First-principles data

- titanium vanadium silicide (Ti₅V₃Si₈) [#65], +1% [001] uniaxial strain: r2SCAN volume 14 Å³/atom
- Mo-Os-Hg-Zn compound MoOsHgZn [#99], under 8 GPa pressure: MACE-MPA-0 (machine-learned potential) (remark: doubtful: it relaxed to a cell whose proportions differ from the given one's by over 8%) volume 16 Å³/atom
- In4SSeTe4 [C2/m], at 4 GPa: PBE+D3(BJ) volume 26 Å³/atom
- ordered Mg₀.₂₅Zn₀.₇₅O [#25], under 10 GPa pressure: SevenNet-0 (machine-learned potential) volume 12 Å³/atom
- hafnium zirconium nitride (HfZr₂N₃) [#164]: PBE+rVV10L volume 12 Å³/atom
- rock-salt AgF [Fm-3m], -0.5% biaxial strain in the (110) plane: PBEsol volume 15 Å³/atom; vs experimental value: unstrained AgF (Fm-3m): volume = 14.89 Å³/atom (diffraction)
- Pb1 Se1 Sn1 Te1 [#123], ε_biax = -2% in the (001) plane: PET-OMat-S (machine-learned potential) volume 31 Å³/atom
- ordered In₀.₂₅Ga₀.₇₅N [#8], ε_biax = -1% in the (100) plane: CHGNet 0.3.0 (machine-learned potential) volume 13 Å³/atom
- iron cobalt boride (FeCoB₂) [#31], ε_biax = -0.5% in the (010) plane: PBE volume 8 Å³/atom
- vanadium molybdenum nitride (VMoN₂) [#164], +3% [0001] uniaxial strain: r2SCAN volume 9 Å³/atom
- tantalum niobium oxide (TaNbO₅) [#12], -1% [010] uniaxial strain: PBE volume 14 Å³/atom
- TaVS5 [I4mm]: PBEsol volume 31 Å³/atom
- Sr2CrReO6 [Fm-3m]: PBEsol (remark: doubtful) volume 12 Å³/atom
- Ca-Pb compound CaPb₃ [#221]: r2SCAN volume 30 Å³/atom; vs experimental value: volume = 29.25 Å³/atom (diffraction)
- tantalum niobium carbide (TaNbC) [#156], ε_biax = +0.75% in the (0001) plane: LDA volume 14 Å³/atom
- indium gallium arsenide (InGa₅As₆) [#156], -1% [0001] uniaxial strain: MACE-MPA-0+D3(BJ) (machine-learned potential) volume 24 Å³/atom